PBEsol+SOC run on orthorhombic RuCoPtPd (Pmmm) finished: density of states N(E) averaged over approximately EF ± 0.2 eV = 1.513 states/eV per atom, largest atomic spin magnetic moment = 1.561 μB, maximum on-site orbital magnetic moment (absolute value) = 0.091 μB
DFT (r2SCAN) run on tetragonal HfRhIn5 (P4/mmm), at p = 0.5 GPa finished: a-axis lattice constant = 4.562 Å, unit-cell parameter c = 7.220 Å, volumetric mass density = 9.457 g/cm^3, mean nearest-neighbour (NN) spacing = 2.837 Å, minimum first-shell coordination distance d_min of Rh = 2.729 Å, largest Rh–ligand distance in the first coordination shell = 2.729 Å
AM05 run on MgScInAl (Pmmm) finished: volume per atom = 19.8 Å3/atom
SOGGA run on monoclinic niobium diarsenide (C2/m), -2% (100) biaxial strain finished: volume per atom = 17.0 Å3/atom [observed: unstrained NbAs2 (C2/m): volume = 18.01 Å³/atom (295 K, diffraction)]
DFT-PBEsol run on orthorhombic InB3PBi3 (Pmm2) finished: formation energy from the elements = 0.55 eV/atom
DFT (r2SCAN) run on cubic TiOsFeAl (F-43m), +2.4% (001) biaxial strain finished: mean biaxial stress (tension positive) = 6.632 GPa
r2SCAN+D3(BJ) run on monoclinic HfH2S2 (C2/m) finished: formation energy from the elements = -1.12 eV/atom
DFT-PBEsol run on tetragonal MgLuAg2 (P4/mmm) finished: formation energy from the elements = -0.27 eV/atom
EAM (force field) run on CoPdPt (Imm2) finished: shear modulus (VRH average) = 70.88 GPa, aggregate Young's modulus Y (VRH) = 194.5 GPa, Poisson's ratio (Voigt–Reuss–Hill average) = 0.372, vL (polycrystal) = 4.860 km s⁻¹, polycrystalline transverse sound velocity = 2.193 km s⁻¹, Debye temperature from elastic wave velocities = 309.0 K
optB88-vdW run on triclinic Pd2Pt13 (P-1) finished: density of states N(E) averaged over approximately EF ± 0.4 eV = 1.559 states/eV per atom
DFT-PBEsol run on CsRbAg6Te4 (C2/m) finished: volume per atom = 35.6 Å3/atom
DFT-PBEsol run on trigonal BaSrHg2Sb2 (P-3m1), at p = 6 GPa finished: volume per atom = 26.8 Å3/atom
MS-PBEl run on cubic MnIn12 (Im-3) finished: net magnetization = 0.31 μB/atom
hybrid DFT (HSE06) run on monoclinic V3SnO8 (P2), +1.5% (100) biaxial strain finished: largest atomic spin magnetic moment = 1.050 μB
HSEsol run on trigonal In5AlP4As2 (P3m1), +1% (11-20) biaxial strain finished: calculated Eg = 0.80 eV
TM run on orthorhombic MgNb2O5 (Cmcm) finished: onset energy of strong light absorption (abs. coeff. 10/μm) = 0.744 eV, optical reflectivity at a wavelength of 589 nm = 20.96 %, refractive index n (λ = 589 nm) = 2.425, k at 589 nm = 0.737, refractive index n (λ = 193 nm) = 2.073, k at 193 nm = 1.076
hybrid DFT (HSE06) run on monoclinic CuAgMgSiSe2Te2 (C2) finished: volumetric mass density = 4.994 g/cm^3, mean nearest-neighbour (NN) spacing = 2.464 Å, a-axis lattice constant = 8.411 Å, length of lattice vector b = 11.72 Å, unit-cell parameter c = 5.973 Å, lattice parameter β (conventional cell) = 134.0 degrees
r2SCAN+rVV10 run on trigonal NbTiMoS6 (P3m1) (remark: doubtful: it includes the strain energy of another functional's geometry) finished: formation energy from the elements = -1.23 eV/atom
hybrid DFT (HSE06) run on orthorhombic SrH2F4 (Fddd) finished: bulk elastic modulus = 47 GPa
MEAM (force field) run on B2 CuZr, +3% [111] uniaxial strain (remark: without LO-TO splitting) finished: highest-frequency Γ mode without LO–TO splitting = 188 cm-1
PBEsol+SOC run on tetragonal NdScSb (I4/mmm) finished: net magnetization = 1.60 μB/atom
PBEsol+DMFT run on cubic IrNi7 (Fm-3m), uniaxial [001] strain of +3%, laterally clamped finished: maximum PM-phase persistent d-shell moment = 0.502 μB, largest instantaneous d-shell magnetic moment = 1.054 μB, mass enhancement m*/m = 2.043
MACE-MPA-0 (machine-learned potential) run on cubic CrCd3Te4 (P-43m) finished: volume per atom = 37.0 Å3/atom
LDA+U run on cubic Cs2TlCrF6 (Fm-3m) finished: calculated Eg = 3.74 eV
EAM (force field) run on tetragonal ordered Ta3W0.5Mo0.5 (I4/mmm), +0.5% (110) biaxial strain finished: volume per atom = 17.4 Å3/atom
DFT (LDA) run on tetragonal silicon(IV) oxide (I41/amd) finished: volume per atom = 8.5 Å3/atom [observed: SiO2 (P3221): volume = 12.56 Å³/atom (298 K, diffraction)]
PET-OMat-S (machine-learned potential) run on rhombohedral Zr2V3Cr (R-3m) finished: shear modulus (VRH average) = 28.72 GPa, aggregate Young's modulus Y (VRH) = 80.22 GPa, C11 = 174.1 GPa, C12 = 99.51 GPa, C13 = 108.2 GPa, C33 = 188.4 GPa
vdW-DF-C09 run on tetragonal Rh4Ir2In2BC (I4/mmm) finished: calculated Eg = 0.00 eV
hybrid DFT (HSE06) run on tetragonal Y2Ni5Si2 (P4/mmm) finished: bulk elastic modulus = 131 GPa
hybrid DFT (HSE06) run on orthorhombic ordered Si0.5Ge0.375Sn0.125 (Amm2) finished: volume per atom = 22.7 Å3/atom
MS2 run on cubic dimagnesium germanide finished: calculated smallest valence-to-conduction band gap at the same k-point = 1.467 eV [observed: smallest direct gap = 1.64 eV]
DFT (r2SCAN) run on trigonal SrCu2GeSb2 (P-3m1), +1% (0001) biaxial strain finished: calculated Eg = 0.00 eV